Calculated properties

Ag₂Cs₃KSb₂ (Pm), (001)-plane biaxial strain: -3% | PET-MAD-S 1.6 (machine-learned potential) | volume per atom 39.4 Å³/atom
BeSe₂Sn (R3̄m) | MACE-MPA-0 (machine-learned potential) | volume per atom 20.4 Å³/atom
C₄Ge₂Si₅Sn (P3m1), (101̄0)-plane biaxial strain: +1.5% | PET-OMAD-S (machine-learned potential) | volume per atom 14.5 Å³/atom
Au₂InYb (Fm3̄m), (111)-plane biaxial strain: +0.75% | DFT (PBEsol) | volume per atom 20.1 Å³/atom [experimental value: unstrained Au2InYb (Fm-3m): volume 20.18 Å³/atom (diffraction)]